Formula  Symmetry  System  Method  Volume [Å^3/atom]  observed
GeSc2SeTe3  Imm2  -  PET-MAD-S 1.6 (machine-learned potential)  28.6  -
ZnSiO3 (zinc metasilicate)  Imm2  (100)-plane biaxial strain: +2.4%  DFT (PBEsol)  9.1  unstrained ZnSiO3 (C2/c): volume = 11.05 Å³/atom (diffraction)
MnBi2Se2Te2  R3m  (0001)-plane biaxial strain: +2%  MACE-MPA-0+D3(BJ) (machine-learned potential)  28.7  -
cubic strontium hafnate  -  -  DFT (PBE)  14.4  -
Sn4P3 (tetratin triphosphide)  R-3m  +0.75% strain applied along the [11-20] axis  MACE-MPA-0 (machine-learned potential)  23.7  -
Ga5AlP6  P3m1  -  SevenNet-l3i5 (machine-learned potential)  20.9  -
MnFe2Co4Ni5  Pmm2  (001)-plane biaxial strain: -0.8%  DFT (PBE)  11.1  -
trigonal tellurium  P3_121  (10-10)-plane biaxial strain: +1.5%  PBEsol+D3  32.1  unstrained Te (P3221): volume = 33.77 Å³/atom (diffraction)
cristobalite-type boron arsenate  I-4  (110)-plane biaxial strain: +1%  DFT (PBEsol)  11.8  unstrained BAsO4 (I-4): volume = 11.26 Å³/atom (diffraction)
antiperovskite tetracobalt nitride  -  antiferromagnetic order between adjacent (111) planes  vdW-DF-cx  9.9  -
Cs2SnCl6 (cesium tin(IV) chloride)  I4/mmm  -  MACE-MPA-0 (machine-learned potential)  34.6  Cs2SnCl6 (Fm-3m): volume = 30.78 Å³/atom (diffraction)
ordered Ga0.5In0.5N  P4/mmm  -  LAK  11.5  -
cubic calcium tin oxide  -  -  DFT (r2SCAN)  13.0  volume = 10.97 Å³/atom (diffraction)
PbGeF8  C2/m  -  DFT (LDA)  12.3  -
C40 chromium disilicide  P6_222  -  DFT (PBEsol)  11.7  volume = 12.02 Å³/atom (diffraction)
WAl2  Fm-3m  -  DFT (PBEsol)  18.5  -
TiW4  C2/m  -  EAM (force field)  16.2  -
MgZn2O3  P3m1  (0001)-plane biaxial strain: +1.5%  PET-OMAD-S (machine-learned potential)  12.0  -
CoPt3GeSi3  Pm  (010)-plane biaxial strain: +2%  vdW-DF-cx  14.8  -
Ba2HfZrO6  P4/mmm  -  DFT (PBEsol)  14.5  -
fergusonite lanthanum niobate  -  (010)-plane biaxial strain: -0.5%  MACE-MPA-0 (machine-learned potential)  14.3  unstrained LaNbO4 (C2/c): volume = 13.85 Å³/atom (diffraction)
α-gallium(III) oxide  R-3c  P = 1.5 GPa  DFT (PBE)  10.0  Ga2O3 (C2/m) at ambient pressure: volume = 10.44 Å³/atom (273 K, diffraction)
Co2Ni3CuAl6  Cm  -3% strain applied along the [001] axis  EAM (force field)  13.3  -
ordered W0.5Mo0.5S1.5Se0.5  P3m1  (0001)-plane biaxial strain: -1.6%  DFT (LDA)  17.1  -